DFT results

Calculations on CClN (I4mm) with HSE06+D3(BJ) (remark: doubtful: it includes the strain energy of another functional's geometry) yield a formation energy of 0.34 eV per atom. Calculations on Zn4Hg4S7Se (P3m1, no. 156) with rev-vdW-DF2 (remark: doubtful: the gap is so narrow that the bands may be crossed or inverted) yield a theoretical smallest direct gap of 0.030 eV. When unstrained SiO2 (C2221) is measured, the volume is 15.08 Å³/atom (diffraction). With MACE-MPA-0 (machine-learned potential), we obtain for orthorhombic tridymite (SiO2) (C2221) (+0.8% biaxial strain in the (010) plane) a volume of 16.0 Å³ per atom. With r2SCAN+D3(BJ), we obtain for C10H9NO2 (P21, no. 4) (at a pressure of 2 GPa) a lattice constant a of 7.218 Å, a lattice constant b of 3.988 Å, a lattice constant c of 12.96 Å, a density of 1.571 g/cm³, a mean distance to the nearest neighbour of 1.147 Å and a shortest distance from O to its first shell of neighbours of 1.210 Å.